{"formula": "cubic neodymium zirconium oxide (Nd2Zr2O7)", "sg": "Fd-3m", "xc": "B3LYP", "remark": "without LO-TO splitting", "ω_max(Γ) [cm^-1]": 747}
{"formula": "alpha-Li2O", "case": "on the r2SCAN structure", "xc": "G0W0 from r2SCAN", "calculated electronic band gap [eV]": 8.21, "observed": "band gap = 8.0 eV (single crystal)"}
{"formula": "Sr2(VO)3(SeO3)5", "sg": "Pnma", "xc": "RPBE", "remark": "it relaxed far from the starting structure", "formation enthalpy [eV atom⁻¹]": -1.54}
{"formula": "hexagonal iron phosphide (Fe2P)", "sg": "P-62m", "xc": "DFT-r2SCAN", "elastic constant C33 [GPa]": 342, "elastic constant C44 [GPa]": 128, "elastic constant C66 [GPa]": 115}
{"formula": "hexagonal close-packed Zr", "xc": "HSEsol", "compression modulus [GPa]": 103, "observed": "bulk modulus = 94.5 GPa (adiabatic, ultrasonics)"}
{"formula": "cubic lithium fluoride (LiF)", "sg": "Fm-3m", "xc": "revPBE", "cell length a [angstrom]": 4.144, "observed": "a = 4.027 Å (single crystal, from 2d spacing of (200) planes)"}
{"formula": "antifluorite Be2B", "xc": "RPBE", "elastic constant C33 [GPa]": 255, "elastic constant C44 [GPa]": 131, "elastic constant C66 [GPa]": 131}
{"formula": "A15 Nb3Ge", "sg": "Pm-3n", "xc": "B3LYP", "formation enthalpy [eV atom⁻¹]": -0.26}
{"formula": "rhombohedral BiSbTeSe2", "sg": "R3m", "case": "on the r2SCAN+rVV10 structure", "xc": "r2SCAN+rVV10 with independent particles and r2SCAN+rVV10's gap", "remark": "at long wavelengths", "n": 4.85, "refractive index anisotropy (Δn)": 0.396}
{"formula": "cubic cesium tin iodide (Cs2SnI6)", "sg": "Fm-3m", "xc": "rev-vdW-DF2", "cell length a [angstrom]": 11.618, "observed": "a = 11.653 Å (powder, diffraction)"}
{"formula": "chalcostibite CuSbS2", "xc": "B3LYP", "cell length a [angstrom]": 6.244, "cell length b [angstrom]": 3.885, "c lattice constant [angstrom]": 15.390, "observed": "a = 6.016, b = 3.797, c = 14.499 Å (diffraction, on the paper's own axes)"}
{"formula": "trigonal Ca(OH)2", "sg": "P-3m1", "xc": "r2SCAN+rVV10, harmonic", "NAC-corrected ω_max at Γ [cm^-1]": 3803}
{"formula": "YbTe", "sg": "Fm-3m", "xc": "r2SCAN0", "elastic constant C33 [GPa]": 99.6, "elastic constant C44 [GPa]": 21.5, "elastic constant C66 [GPa]": 21.5}
{"formula": "delafossite CuFeO2", "sg": "R-3m", "xc": "r2SCAN+U", "remark": "the highest of several in any direction; with PBEsol+U's ε∞", "zone-center LO phonon frequency [cm^-1]": 672}
{"formula": "MoSi2-type Hf2Cu", "sg": "I4/mmm", "xc": "HSEsol", "cell length a [angstrom]": 3.143, "c lattice constant [angstrom]": 11.181, "observed": "a = 3.17, c = 11.133 Å (X-ray powder diffraction)"}
{"formula": "D024 HfPd3", "case": "on the r2SCAN structure", "xc": "RPA", "atomisation energy per atom [eV atom⁻¹]": 5.18}
{"formula": "zinc-blende CuCl", "sg": "F-43m", "xc": "vdW-DF-cx", "elastic constant C33 [GPa]": 65.8, "elastic constant C44 [GPa]": 10.5, "elastic constant C66 [GPa]": 10.5, "observed": "C44 = 15.7 GPa (cubic ZnS structure)"}
{"formula": "hexagonal Fe2BP3O12", "sg": "P6_3/m", "xc": "r2SCAN+D4", "calculated minimum vertical gap between the valence and conduction bands [eV]": 2.30}
{"formula": "molybdite (MoO3)", "xc": "PBE+D3", "remark": "D3 may have made this false", "NAC-corrected ω_max at Γ [cm^-1]": 1032}
{"formula": "monoclinic H4B2O4", "sg": "P2_1/c", "xc": "PBE0", "cell length a [angstrom]": 8.807, "cell length b [angstrom]": 7.651, "c lattice constant [angstrom]": 8.107, "unit-cell angle β [deg]": 126.37}
{"formula": "CuSiO3·H2O", "sg": "R-3", "xc": "r2SCAN+U", "compression modulus [GPa]": 99}
{"formula": "Ni31Si12", "sg": "P321", "xc": "rev-vdW-DF2", "formation enthalpy [eV atom⁻¹]": -0.48, "observed": "formation enthalpy = -1850 kJ/mol"}
{"formula": "FeOCl", "sg": "Pmmn", "case": "on the r2SCAN+U+rVV10 structure", "xc": "r2SCAN with its own U and V", "Fe spin magnetic moment m_s [μ_B]": 3.95}
{"formula": "cubic lanthanum boride (LaB6)", "sg": "Pm-3m", "xc": "LAK", "formation enthalpy [eV atom⁻¹]": -0.59, "observed": "formation enthalpy = -400.4 kJ/mol (298 K, solution calorimetry in Pt)"}